We ran PBE+U on Li2NiF5 (C2/c) and found that its largest on-site spin moment is 1.040 μ_B.

We ran optB88-vdW on CoNiF4 (Cmmm) (+3.6% shear strain between [001] and [010]) and found that its largest on-site spin moment is 2.581 μ_B.

When rhombohedral PbGeMo2Te6 (R3) is calculated with HSE06, the largest on-site spin moment is 2.331 μ_B.

When orthorhombic Cr4FeMgO8 (Imm2) (-1.5% uniaxial strain along [100]) is calculated with PBE, the largest on-site spin moment is 3.422 μ_B, the E_strained − E_unstrained is 1.601 meV atom⁻¹ and the uniaxial tensile stress (negative in compression) is -2.955 GPa.

We ran PBE on rhombohedral MnNi6O8 (R-3m) and found that its largest on-site spin moment is 2.762 μ_B.

We ran PBE+U on tetragonal CoNa6O4 (P42/nmc) and found that its largest on-site spin moment is 2.670 μ_B.

Experiment gives W2NiLi2O8 (P-1) an ordered moment of 1.8 μB (for Ni, at 1.5 K, by neutron diffraction, on a powder). We ran PBEsol on triclinic W2NiLi2O8 (P-1) (-1.5% biaxial strain in the (010) plane, other dimensions held) and found that its largest on-site spin moment is 1.502 μ_B, its E_strained − E_unstrained is 5.261 meV atom⁻¹ and its mean in-plane stress (negative in compression) is -4.798 GPa.

When Sr4Fe6WO16 (Fmm2) is calculated with PBE+U, the largest on-site spin moment is 4.200 μ_B.

We ran PBE+U on orthorhombic Fe4NiCrO8 (Imm2) and found that its largest on-site spin moment is 4.270 μ_B.

When rhombohedral CoBrI (R3m) is calculated with rev-vdW-DF2, the largest on-site spin moment is 2.044 μ_B.

When GdTiB3C (Pbam) is calculated with PBE+U, the largest on-site spin moment is 6.870 μ_B.

We ran PBE on ZrCr6GaSn5 (P-6m2) and found that its largest on-site spin moment is 0.000 μ_B.

In the lab, PVO4 (Cmcm) shows an ordered moment of 0.8 μB (for V, at 2 K, by neutron diffraction, on a powder). When orthorhombic PVO4 (Cmcm) (spins alternating (001) planes) is calculated with PBEsol, the largest on-site spin moment is 1.755 μ_B and the ΔE with respect to the FM-initialized state is -36.39 meV per V atom.

When triclinic H12CuPbN2O6 (P-1) is calculated with vdW-DF-C09, the largest on-site spin moment is 0.554 μ_B.

We ran PBE on Hf2TiCr2Ge3 (Cmcm) and found that its largest on-site spin moment is 1.450 μ_B.

We ran PBE+U on monoclinic Mn2Li6O7 (C2/m) and found that its largest on-site spin moment is 3.050 μ_B.

When cubic Co7Ta4P6 (Im-3m) is calculated with PBE, the largest on-site spin moment is 0.640 μ_B.

When W2CuLi2O8 (P-1) is measured, the ordered moment is 0.65 μB (for Cu, 1.5 K, neutron powder diffraction). We ran PBE+U on triclinic W2CuLi2O8 (P-1) and found that its largest on-site spin moment is 0.758 μ_B.

When orthorhombic VK2F6 (Cmcm) is calculated with r2SCAN, the largest on-site spin moment is 0.960 μ_B.

When PbMnCO4 (Pnma) is calculated with r2SCAN, the largest on-site spin moment is 4.540 μ_B.

We ran r2SCAN on tetragonal NiBa2O3F (P4/nmm) and found that its largest on-site spin moment is 1.050 μ_B.

We ran r2SCAN on rhombohedral Fe6YNaO8 (R-3) and found that its largest on-site spin moment is 3.610 μ_B.

We ran PBE+U on orthorhombic Cu2MnBa2O5 (Cmmm) and found that its largest on-site spin moment is 4.410 μ_B.

We ran PBE on hexagonal Ni3HfB4 (P63/m) and found that its largest on-site spin moment is 0.000 μ_B.

We ran r2SCAN on monoclinic MnCr2Zn2O8 (P21/c) and found that its largest on-site spin moment is 4.380 μ_B.

We ran r2SCAN on hexagonal Sn3MnCs2O9 (P63/mmc) and found that its largest on-site spin moment is 2.940 μ_B.

Measurements on SrRuO3 (perovskite, Pnma) find an ordered moment of 1.4 μB (for Ru, neutron diffraction). When cubic SRO is calculated with HSE03 (remark: not the ground state), the largest on-site spin moment is 1.378 μ_B.

When tetragonal NbVO4 (I-4m2) is calculated with PBE+U, the largest on-site spin moment is 1.847 μ_B.

When orthorhombic VAgRb2O4 (Cmc21) is calculated with r2SCAN, the largest on-site spin moment is 0.000 μ_B.

We ran r2SCAN on orthorhombic HfMnRbF7 (Cmcm) and found that its largest on-site spin moment is 4.650 μ_B.

We ran r2SCAN on rhombohedral V4Ca3NaO12 (R-3) and found that its largest on-site spin moment is 0.930 μ_B.

We ran PBE on hexagonal ordered MnS0.5Te0.5 (P-6m2) (+1.2% shear strain between [11-20] and [0001]) and found that its largest on-site spin moment is 3.928 μ_B, its E_strained − E_unstrained is 0.127 meV atom⁻¹ and its shear component of the stress tensor is 0.183 GPa.